Calculated properties

[DFT-PBE] alpha-WO3 (space group #129), tungsten-site molybdenum (Mo_W), under -1% of biaxial strain in the (001) plane, 1 in 8 (remark: doubtful: it includes the strain energy of another functional's geometry): ΔE_sub = 0.81 eV
[DFT-HSE06] TiSiN2O (space group Cc): computed VBM–CBM gap = 3.81 eV
[DFT-PBEsol] HfTi5N6 (space group #12): electronic density of states near the Fermi level (within about 0.4 eV) = 0.396 states/eV per atom
[DFT-PBE] TaRe (space group #65): electronic density of states near the Fermi level (within about 0.4 eV) = 0.512 states/eV per atom
[PW91] Ni2Cu3, (001)-oriented film, about 13 Å thick ({110} on the underlying cubic axes): total magnetic moment per atom = 0.11 Bohr magnetons per atom
[DFT-PBEsol] Ca2Au2Pb (space group #127): volume = 24.3 Å³/atom [expt.: volume 24.72 Å³/atom (293 K, diffraction)]
[DFT-PBEsol] In3AsSb2 (space group I-4m2): unit-cell edge length a = 4.520 angstrom, unit-cell edge length c = 19.07 angstrom, density ρ = 5.652 g/cc, mean nearest-neighbour (NN) spacing = 2.743 angstrom, shortest interatomic contact = 2.683 angstrom
[r2SCAN+D3(BJ)] Janus SnSSe (space group #156), two-dimensional crystal, 1 layer: computed direct gap E_g,dir = 1.694 eV
[DFT-PBEsol] AgCoO2 (space group #166), (11-20) face, 4.3 Å film: mean nearest-neighbour (NN) spacing = 1.880 angstrom, geometric slab thickness excluding atomic radii = 2.747 angstrom, shortest interatomic contact = 1.802 angstrom
[DFT-r2SCAN] CsO3Cl (space group Pmn21), (100) surface, 16.4 Å film: IP = 6.57 eV
[CHGNet 0.3.0 (machine-learned potential)] ilmenite-type NiTiO3: volume = 10.4 Å³/atom [expt.: volume 10.11 Å³/atom (diffraction)]
[PET-OMat-S+D3(BJ) (machine-learned potential)] Hg2ZnS2Se (space group #156), (11-20) face, 6.2 Å film: surface energy γ = 0.38 J/m²
[DFT-PBE] W2MoS3Se3 (space group #8), two-dimensional crystal, 1 layer (remark: doubtful): electron affinity = 3.59 eV
[PBE+D3(BJ)] 3R-WS2 (space group #160): unit-cell edge length a = 3.157 angstrom, unit-cell edge length c = 18.10 angstrom [expt.: a = 3.16, c = 18.45 Å (3R)]
[DFT-r2SCAN] Hf5C2N3 (space group #12), carbon-site boron (B_C), 1 in 6: ΔE_sub = 1.14 eV
[DFT-r2SCAN] ThCoSi3 (space group #107), (100) face, 6.2 Å film: mean nearest-neighbour (NN) spacing = 2.396 angstrom, geometric slab thickness excluding atomic radii = 4.345 angstrom, shortest interatomic contact = 2.151 angstrom
[SevenNet-l3i5 (machine-learned potential)] InAl2GaO6 (space group #146): volume = 10.1 Å³/atom
[DFT (LDA)] ZrTiSeS5 (space group #6), two-dimensional crystal, 1 layer (remark: doubtful: it includes the strain energy of another functional's geometry): formation energy from the elements = -1.28 eV atom⁻¹
[DFT-PBE] GaAl4P5 (space group #82), (100) face, 17.4 Å film: mean nearest-neighbour (NN) spacing = 2.349 angstrom, geometric slab thickness excluding atomic radii = 16.57 angstrom, shortest interatomic contact = 2.298 angstrom
[revTPSS] chalcopyrite AgGaSe2, selenium-site antimony (Sb_Se), 25% Sb (remark: doubtful: the moment doesn't fit the electron count, so bands are partly filled on this k-mesh): net μ_spin per cell = 0.598 μB, largest atomic spin magnetic moment = 0.125 μB
[DFT-PBEsol] GaAlNP (space group #6): unit-cell edge length a = 5.813 angstrom, lattice parameter b = 3.474 angstrom, unit-cell edge length c = 6.034 angstrom
[HSE06+D3(BJ)] LiGe2N3 (space group Cmc21), (110) surface, 4.8 Å film: electron affinity = 2.71 eV
[PET-MAD-S 1.6 (machine-learned potential)] ZrTiSi2 (space group #31): K_0 = 132 GPa
[r2SCAN+D3(BJ)-ATM] Ta6C5Si (space group #12), (100) face, 14.6 Å film: electronic density of states near the Fermi level (within about 0.2 eV) = 0.371 states/eV per atom